DFT results

Within GFN1-xTB (tight binding), trigonal TaSi₅C₆ in P3m1, No. 156 is found to have a C33 of 389.9 GPa, a C44 of 74.58 GPa, a ν_H of 0.271, a longitudinal acoustic velocity (polycrystalline average) of 8.336 km s⁻¹, a transverse acoustic velocity v_T in polycrystalline form of 4.673 km s⁻¹ and a Debye temperature Θ_D from the average sound velocity of 681.8 K. Within PBEsol, rhombohedral K₄ZnAs₂ in R3̄m, No. 166 is found to have a C33 of 41.16 GPa, a C44 of 4.39 GPa, a ν_H of 0.293, a longitudinal acoustic velocity (polycrystalline average) of 3.311 km s⁻¹, a transverse acoustic velocity v_T in polycrystalline form of 1.790 km s⁻¹ and a Debye temperature Θ_D from the average sound velocity of 180.8 K. Within PBE, geikielite (MgTiO₃) in R3̄, No. 148 is found to have a C33 of 255.1 GPa, a C44 of 73.06 GPa, a ν_H of 0.277, a longitudinal acoustic velocity (polycrystalline average) of 8.473 km s⁻¹, a transverse acoustic velocity v_T in polycrystalline form of 4.704 km s⁻¹ and a Debye temperature Θ_D from the average sound velocity of 711.9 K. When it is measured, the longitudinal speed of sound is 8.38 km/s (ilmenite structure, polycrystal), the transverse speed of sound is 4.49 km/s (ilmenite structure, polycrystal) and the Debye temperature is 687 K (from elastic constants, from the density and sound velocities measured by Liebermann). Within PBE, tetragonal Cd₃S₂Te in I4̄m2, No. 119 is found to have a C33 of 55.94 GPa, a C44 of 20.67 GPa, a ν_H of 0.349, a longitudinal acoustic velocity (polycrystalline average) of 3.640 km s⁻¹, a transverse acoustic velocity v_T in polycrystalline form of 1.752 km s⁻¹ and a Debye temperature Θ_D from the average sound velocity of 190.5 K. Within PBE, tetragonal Ca₂ZrPbO₆ in P4/mmm, No. 123 is found to have a C33 of 269.3 GPa, a C44 of 49.09 GPa, a ν_H of 0.294, a longitudinal acoustic velocity (polycrystalline average) of 6.454 km s⁻¹, a transverse acoustic velocity v_T in polycrystalline form of 3.486 km s⁻¹ and a Debye temperature Θ_D from the average sound velocity of 473.3 K. trigonal Zn₂SSe in P3m1, No. 156 was studied in vdW-DF-C09, where its C33 equals 140.9 GPa and its C44 equals 24.20 GPa. Within PBE, trigonal Li₂CaMgP₂O₈ in P3̄, No. 147 is found to have a C33 of 151.8 GPa, a C44 of 52.46 GPa, a ν_H of 0.284, a longitudinal acoustic velocity (polycrystalline average) of 7.194 km s⁻¹, a transverse acoustic velocity v_T in polycrystalline form of 3.950 km s⁻¹ and a Debye temperature Θ_D from the average sound velocity of 595.1 K. Within PBE, tetragonal NaLaSn₂O₆ in P4/mmm, No. 123 is found to have a C33 of 267.7 GPa, a C44 of 61.18 GPa, a ν_H of 0.280, a longitudinal acoustic velocity (polycrystalline average) of 6.370 km s⁻¹, a transverse acoustic velocity v_T in polycrystalline form of 3.523 km s⁻¹ and a Debye temperature Θ_D from the average sound velocity of 489.0 K.